| crystal | symmetry | case | theory | result | experimental value |
|---|---|---|---|---|---|
| Sc₆Sn₂O | Fm-3m | - | HSE06 | density of states within about 0.4 eV of the Fermi level 0.946 states/eV per atom | - |
| TaMoN | P4/nmm | Li substituting for Mo, 12.5% Li | N12 | density of states within about 0.4 eV of the Fermi level 0.366 states/eV per atom | - |
| CsK2Cu3Sb2 | R-3m | neutral Cs vacancy, 32-atom cell, from the pure elements | PET-OMat-S (machine-learned potential) | formation energy 1.23 eV | - |
| Y₃N₂ | R-3m | - | r²SCAN | volume 18.5 Å³/atom | - |
| A15 Nb₃Au | - | Nb-site Sb (Sb_{Nb}), with 4.17% antimony | r²SCAN | lattice constant a 5.231 Å; mean distance from the doped site to its 14 nearest neighbours 3.081 Å; change in volume per atom 0.873 % | - |
| Y₃Pd | Pnma | (100) surface plane, 3.5 Å thin film | HSE06 | computed band gap 0.00 eV | bulk Y3Pd (Pnma): band gap = 0 eV (metallic, no gap) |
| Ca2Pt3ZnSi4 | P-4m2 | neutral Si interstitial, 40-atom cell, from the pure elements | r²SCAN | formation energy 2.64 eV | - |
| BaPdSi3 | I4mm | (100) surface, 6.6 Å film | AM05 | work function 3.22 eV | - |